GaGeSe (R-3m)
functional: HSE06 with spin-orbit coupling
theoretical E$_g$: 0.98 eV

GeNa$_3$NiSr (P-3m1)
functional: r2SCAN
bandwidth of hyperbolic dispersion: 0.00 eV
C* (CIE L*C*h): 11
CIELAB lightness: 87
a* value: -6
b*: 9
lowest principal plasma energy: 2.28 eV

GePbSe$_4$Sr (Ama2)
functional: r2SCAN
ΔE$_f$: -1.02 eV atom⁻¹

Cu2Al3TaS8 (R-3m)
functional: r2SCAN
ΔE$_f$: -1.03 eV atom⁻¹

BaFMgP (P4/nmm)
functional: HSE06
theoretical minimum direct band gap: 2.46 eV

BaH$_2$ (P6$_3$/mmc)
functional: a calculation of masses (PBEsol's bands fitted to HSE06's, with spin-orbit coupling)
assured hole Fermi surface complexity factor (HSE06): 1.2
assured hole density-of-states effective mass (HSE06): 0.38 m0

YPd2Si2 (I4/mmm)
functional: r2SCAN
crystal density: 7.00 g cm⁻³
energy relative to competing phases: -70 meV atom⁻¹
cohesive energy (E$_{coh}$): 5.31 eV atom⁻¹
total DOS at the Fermi energy: 0.42 per eV per atom

Nb$_3$Ru (Fm-3m)
functional: r2SCAN
phonon-limited resistivity at 300 K along the most conductive direction (r2SCAN): 9.83 uOhm cm
maximum-to-minimum directional resistivity ratio from the r²SCAN functional: 1
resistivity due to phonon scattering at 77 K, calculated with Ziman's formula: 1.15 uOhm cm
r2SCAN phonon-limited TCR at 300 K: 0.38 % per K
Drude relaxation time at 300 K (r2SCAN): 14.2 fs
ħω_p (r²SCAN): 5.93 eV

TiOF2 (Cc)
functional: r2SCAN+rVV10
theoretical E$_g$: 3.36 eV
observed: TiOF2 (cubic, Pm-3m): band gap = 2.97 eV (powder, UV-Vis diffuse reflectance)

Hf5Te4 (I4/m)
functional: r2SCAN+rVV10
total solar absorptance of a smooth, flat surface: 49 %
−Re(ε)/Im(ε) at a wavelength of 633 nm: 0.04
optical reflectance for 633 nm light: 49 %
light transmittance τ$_v$ of a layer of thickness 10 nm under daylight illumination: 36 %
polarization-dependent reflectance difference (633 nm): 15 points

FNb$_2$S$_4$Sb$_2$ (R-3m)
functional: r2SCAN, from the optical spectrum
plasma frequency ω$_p$ of the free electrons: 4.62 eV

LiIr2Sn (Fm-3m)
functional: PBEsol
mean atomic volume: 14.5 Å^3/atom